DFT results

crystal; space group; system; theory; remark; result; experiment
orthorhombic In2Ca2O5; Ima2, orthorhombic; biaxially strained by +0.5% in the (001) plane; GGA-PBE; doubtful; mh* (harmonic average over directions) 0.918 m_0; -
rhombohedral Zn4Cd3S4Se3; R3m, rhombohedral; -; Stillinger-Weber (force field); -; cell volume per atom 23.1 Å^3/atom; -
Tl2Au2SnS4; Ibam; -; HSEsol; -; calculated energy band gap 1.62 eV; -
orthorhombic Co2Ir; Immm, orthorhombic; biaxially strained by +4.5% in the (010) plane; GGA-PBE; -; "a-axis length 2.745 Å; b-axis lattice constant 3.422 Å; cell length c 7.997 Å; ρ 13.71 g/cm³; mean nearest-neighbour (NN) spacing 2.539 Å; shortest Co–X distance (X in the first shell) 2.510 Å"; -
RuMoN; P4/nmm; -; r²SCAN; doubtful: it includes the strain energy of another functional's geometry; ΔEf 0.28 eV atom⁻¹; -
rhombohedral GaIn2ScO6; R3, rhombohedral; -; GGA-PBE; -; effective mass of electrons 0.28 m_0; -
trigonal PtS2 (platinum disulphide); P-3m1, trigonal; -; PBE+D3(BJ); -; "c44 49.10 GPa; Poisson's ratio from the Hill-averaged bulk and shear moduli 0.183"; -
monoclinic CuP2 (copper diphosphide); P21/c, monoclinic; +2.4% [010] uniaxial strain, lateral dimensions fixed; HSE06+D3(BJ); -; calculated energy band gap 1.50 eV; unstrained CuP2 (P21/c): band gap = 1.51 eV (optical absorption edge at room temperature)
cubic perovskite strontium zirconium trioxide; -; -; CHGNet 0.3.0 (machine-learned potential); -; cell volume per atom 14.8 Å^3/atom; SrZrO3 (Pnma): volume = 13.79 Å³/atom (diffraction)
cubic MoWO6; Fm-3m, cubic; -; r²SCAN; -; calculated energy band gap 0.49 eV; -
trigonal Sn5S8Se2; P3m1, trigonal; -; MACE-MPA-0+D3(BJ) (machine-learned potential); -; bulk modulus B0 38 GPa; -
double perovskite strontium nickel tungstate; I4/m, tetragonal; -; r²SCAN; -; maximum site-projected spin moment 1.687 μB; ordered moment = 1.9 μB (tetragonal B-site ordered double perovskite, for Ni, 1.5 K, neutron powder diffraction)
monoclinic AlB5As6; Pm, monoclinic; -; PET-OMAD-S (machine-learned potential); doubtful: it includes the strain energy of another functional's geometry; ΔEf 0.04 eV atom⁻¹; -
trigonal Al2Ti4CN; P-3m1, trigonal; fixed Zr4Al2CN cell; WC; -; electronic density of states near the Fermi level (within about 0.2 eV) 0.480 states/eV per atom; -
argutite (germanium(IV) oxide); -; P = 7.5 GPa; GGA-PBEsol; -; "a-axis length 4.370 Å; cell length c 2.872 Å; ρ 6.335 g/cm³; mean nearest-neighbour (NN) spacing 1.874 Å; shortest O–X distance (X in the first shell) 1.874 Å; maximum first-shell bond length around oxygen 1.886 Å"; "GeO2 (argutite, P42/mnm) at ambient pressure: density = 6.28 g/cm³ (from X-ray cell); GeO2 (tetragonal, P42/mnm) at ambient pressure: a = 4.4, c = 2.9 Å"
trigonal In2BiScO6; P-3m1, trigonal; fixed YBiIn2O6 cell; HSEsol; -; calculated energy band gap 2.16 eV; -
hexagonal MoNbN2; P-6m2, hexagonal; -; PET-OMat-S (machine-learned potential); -; "Hill shear modulus 191.9 GPa; isotropic Young's modulus in the Voigt–Reuss–Hill (VRH) scheme 479.0 GPa; c11 487.0 GPa; c12 193.1 GPa; c13 207.6 GPa; c33 702.7 GPa"; -
Pb3BPO3; P63/mmc; -; HSE; -; calculated energy band gap 0.00 eV; -
LiMn2N2F2; Cm; +1% biaxial strain in the (001) plane; GGA-PBE; not the ground state; magnetization M 1.00 μ_B/atom; -
rhombohedral In4BAs2Sb3; R3m, rhombohedral; -; GGA-PBEsol; -; electronic density of states near the Fermi level (within about 0.2 eV) 0.091 states/eV per atom; -
wurtzite gallium(III) antimonide; -; -; PET-MAD-S 1.6 (machine-learned potential); -; bulk modulus B0 49 GPa; GaSb (F-43m): bulk modulus = 56.5 GPa
rhombohedral SnLa2SrO6; R32, rhombohedral; -; SevenNet-l3i5+D3(BJ) (machine-learned potential); -; ΔEf -2.63 eV atom⁻¹; -
IrPt2PdSi4; Pm; -; r²SCAN; doubtful: it includes the strain energy of another functional's geometry; ΔEf -0.70 eV atom⁻¹; -
orthorhombic SiO2 (silicon(IV) oxide); Pccn, orthorhombic; -; r2SCAN0; -; calculated energy band gap 8.65 eV; SiO2 (phase not stated): band gap = 9.0 eV (300 K)
trigonal Ni9Fe2Mn; P-3m1, trigonal; -; revPBE; -; calculated energy band gap 0.00 eV; -
B2 CuSc; Pm-3m, cubic; -; revPBE; -; electronic density of states near the Fermi level (within about 0.2 eV) 0.723 states/eV per atom; -
hexagonal WHfN2; P-6m2, hexagonal; -; GGA-PBE; -; Debye temperature from elastic wave velocities 536.8 K; -
trigonal TiSiC2; P3m1, trigonal; -; LDA; doubtful; mh* (harmonic average over directions) 1.450 m_0; -
trigonal TaSiCSn; P3m1, trigonal; -; GGA-PBEsol; -; cell volume per atom 16.4 Å^3/atom; -
monoclinic Ti3HfO8; P2, monoclinic; biaxially strained by +3% in the (001) plane; r²SCAN; -; cell volume per atom 11.1 Å^3/atom; -
MnFe2Ni3; P4/mmm; -; MEAM (force field); -; "Hill shear modulus 68.02 GPa; isotropic Young's modulus in the Voigt–Reuss–Hill (VRH) scheme 180.4 GPa; c11 315.9 GPa; c12 84.17 GPa; c13 114.8 GPa; c33 296.1 GPa"; -
cubic MnKH3; Pm-3m, cubic; -; SevenNet-0 (machine-learned potential); -; Debye temperature from elastic wave velocities 415.8 K; -